Formula	Symmetry	System	Theory	Remark	Result	experimental value
Sc2GaN3	P-6m2	P3m1 ordered phase, 33% dissimilar pairs	DFT-PBE	-	volume 12.9 Å³/atom	-
KSnAs	P63/mmc	on the lattice of KZnAs	DFT (LDA)	doubtful	density of states within about 0.2 eV of the Fermi level 0.494 states/eV per atom	-
GeS	Ibam	-	rVV10	-	energy of formation -0.31 eV/atom	GeS (Pnma): formation enthalpy = -69 kJ/mol, or -0.358 eV/atom (298 K)
ScAlN2	R3m	-	WC	doubtful	hole mass (harmonic mean over directions) 2.237 m_e	-
In4GaAlN6	Cm	-	DFT-r2SCAN	-	mean electron mass 0.10 m_e	-
B1 TiC	-	-	DFT-PBE	without LO-TO splitting	top optical phonon 512 cm-1	-
Rb2MnF6	Fm-3m	-1.6% biaxial strain in the (111) plane	AM05	-	net moment 0.33 μB/atom	-
In3P2As	P3m1	+0.75% biaxial strain parallel to (0001)	DFT (LDA)	-	volume 25.8 Å³/atom	-
TaMoSe4	P-3m1	-1.5% biaxial strain parallel to (0001)	PBE+D3(BJ)	-	density of states within about 0.4 eV of the Fermi level 0.365 states/eV per atom; energy relative to the unstrained cell 6.549 meV/atom; mean in-plane stress, positive in tension -3.356 GPa	-
diamond-cubic Ge	Fd-3m	-	DFT-PBEsol	-	volume 23.2 Å³/atom	volume = 22.63 Å³/atom (298 K, diffraction)
LiAsO2	P3m1	-	HSE06@PBE	-	computed smallest direct gap 3.107 eV	-
In2SeS	P-3m1	-4.5% biaxial strain parallel to (0001)	PBE+D4	without LO-TO splitting	top optical phonon 305 cm-1	-
Se2MoO9	Cmmm	under 9 GPa	DFT-PBEsol	-	density of states within about 0.4 eV of the Fermi level 0.181 states/eV per atom	-
Cd2SSe	R-3m	-	DFT-PBE	doubtful: it includes the strain energy of another functional's geometry	energy of formation -0.46 eV/atom	-
Te2SeO9	P-3m1	-	SCAN	doubtful	density of states within about 0.4 eV of the Fermi level 0.337 states/eV per atom	-
Mn	Fm-3m	-	DFT-PBEsol	-	density of states within about 0.2 eV of the Fermi level 1.436 states/eV per atom; mean Fermi velocity 4.150 10⁵ m/s; shear modulus (Hill average) 145.8 GPa; Young's modulus (Hill average) 378.4 GPa; elastic constant C11 437.1 GPa; elastic constant C12 249.4 GPa	Mn (I-43m): shear modulus = 80 GPa, Young's modulus = 200 GPa (293 K)